r2SCAN meta-GGA predicts that Rb2HfCl4Br2 [I4/mmm] (remark: without LO-TO splitting) has a highest Γ-point phonon frequency of 315 cm^-1.
r2SCAN meta-GGA predicts that RbBC [#194] has an optical transition energy (median) of 2.587 eV.
GGA-PBEsol gives Zn3Ca3S4Te2 [#156] (remark: doubtful: the gap is so narrow that the bands may be crossed or inverted) a computed bandgap energy of 0.07 eV.
LC-ωPBE predicts that C5N4 [#161] (2 GPa) has a computed direct band gap of 13.21 eV.
r2SCAN meta-GGA gives AgZn2 [P-3m1] a volume of 15.3 Å³/atom.
PBEsol0 gives Bi2SeTe2 [C2/m] a computed bandgap energy of 1.24 eV. Experiment gives Bi2SeTe2 (R-3m) a band gap of 0.3 eV.
MACE-MPA-0 (machine-learned potential) predicts that HfV2Rh9 intermetallic [#164] ((0001) biaxial strain, ε = +1.6%) has a lowest zone-centre optic mode frequency (negative when imaginary) of 76.80 cm^-1.
MACE-MPA-0 (machine-learned potential) predicts that ordered Ti3In0.5Ga0.5 [#187] has an elastic stiffness coefficient c44 of 51.65 GPa, a Poisson's ratio (Hill) of 0.417, a longitudinal sound speed in the polycrystalline material of 5.099 km/s, a polycrystalline shear wave velocity of 1.926 km/s and a θD^el of 251.7 K.
GGA-PBEsol gives ordered In0.2Ga0.6Al0.2N [#160] an effective mass of electrons of 0.14 mₑ.
r2SCAN meta-GGA gives Ba2CdTeO6 [Fm-3m] a volume of 14.7 Å³/atom.
HSE06 hybrid DFT gives Ca2SiSe4 [#40] a computed bandgap energy of 3.30 eV.
PET-OMat-S (machine-learned potential) predicts that C49 ZrSi2 (-3% biaxial strain in (001), no Poisson relaxation) has a lowest zone-centre optic mode frequency (negative when imaginary) of 166.4 cm^-1.
r2SCAN meta-GGA predicts that A15 W (+0.5% axial strain in the [110] direction) has a density of electronic states g(E) within roughly 0.2 eV on either side of the Fermi level of 0.286 states/eV per atom, an E(ε) − E(0) of 0.415 meV per atom and a σ (uniaxial, tension positive) of 1.628 GPa.
r2SCAN meta-GGA predicts that CdAsP [#24] has a volume of 23.9 Å³/atom.
TM gives KFeO6Cl [P312] a largest on-site spin moment of 1.623 Bohr magnetons.
GGA-PBEsol gives titanium nitride (Ti3N2) [#167] (same cell size and shape as Zr3N2) a density of electronic states g(E) within roughly 0.2 eV on either side of the Fermi level of 0.607 states/eV per atom.
PET-OMAD-S (machine-learned potential) gives Pb3ZnTe4 [C2/m] a polycrystalline shear modulus in the Voigt-Reuss-Hill approximation of 15.87 GPa, a VRH-averaged elastic modulus E of 42.47 GPa, a Poisson's ratio (Hill) of 0.338, a longitudinal sound speed in the polycrystalline material of 2.812 km/s, a polycrystalline shear wave velocity of 1.393 km/s and a θD^el of 149.2 K.
PET-OMat-S (machine-learned potential) gives Rb3Na2I5 [Immm] a polycrystalline shear modulus in the Voigt-Reuss-Hill approximation of 4.76 GPa, a VRH-averaged elastic modulus E of 12.47 GPa, an ω_max(Γ) of the simulation cell of 158.7 cm^-1, a Poisson's ratio (Hill) of 0.309, a longitudinal sound speed in the polycrystalline material of 2.195 km/s and a polycrystalline shear wave velocity of 1.154 km/s.
r2SCAN meta-GGA gives NbNi4 [I4/m] (on the lattice of NbPt4) an average nearest-neighbor distance ⟨dNN⟩ of 2.727 Å and an average of the 12 shortest interatomic distances from the Ni site of 2.813 Å.
GGA-PBEsol predicts that lanthanum lutetium niobium oxide (LaLuNb2O8) [#8] ((001) biaxial strain, ε = +1%) (remark: without LO-TO splitting) has a highest Γ-point phonon frequency of 849 cm^-1.
MACE-MPA-0 (machine-learned potential) gives SrPd2In5 intermetallic [#12] (same cell size and shape as SrCu2In5) a lowest zone-centre optic mode frequency (negative when imaginary) of 50.24 cm^-1.
MN12-SX gives RhAsSe [#198] ((111) biaxial strain, ε = -1.5%) a computed direct band gap of 2.211 eV.
rVV10 gives InSiTe3 [#162] (-0.8% axial strain in the [1-100] direction) a volume of 32.1 Å³/atom.
MS-PBEl predicts that MgCd2HgS4 [Pm] (-1.2% uniaxial strain along [001]) has a computed direct band gap of 1.417 eV.
r2SCAN meta-GGA gives ordered Ga0.5Al0.5N [#122] (remark: without LO-TO splitting) a highest Γ-point phonon frequency of 730 cm^-1.
MACE-MPA-0 (machine-learned potential) predicts that hafnium zirconium niobium nitride (Hf2ZrNbN4) [#47] has a lowest zone-centre optic mode frequency (negative when imaginary) of 23.88 cm^-1.
r2SCAN meta-GGA predicts that ZrVRu2 [Fm-3m] has a volume of 15.3 Å³/atom.
r2SCAN meta-GGA gives strontium hafnium oxide (SrHfO3) [#63] (+2% biaxial strain in (001), no Poisson relaxation) a lowest zone-centre optic mode frequency (negative when imaginary) of -71.30 cm^-1, a ⟨ε∞⟩ of 4.073 and a direction-averaged n(0) of 2.018.
B1WC gives PbO [Imm2] (+0.8% biaxial strain in the (001) plane) a computed bandgap energy of 2.05 eV. As measured, unstrained PbO (tetragonal alpha-PbO, P4/nmm) has a band gap of 1.9 eV (optical measurement).
HSE06 hybrid DFT gives ZrPS [#129] a density of electronic states g(E) within roughly 0.2 eV on either side of the Fermi level of 0.252 states/eV per atom.
TASK predicts that copper zinc bromide (Cu2ZnBr4) [#111] has a computed direct band gap of 2.288 eV.
r2SCAN meta-GGA gives vanadium aluminum germanide (V6AlGe) [#38] an intrinsic resistivity at 300 K of 83.2 uOhm cm.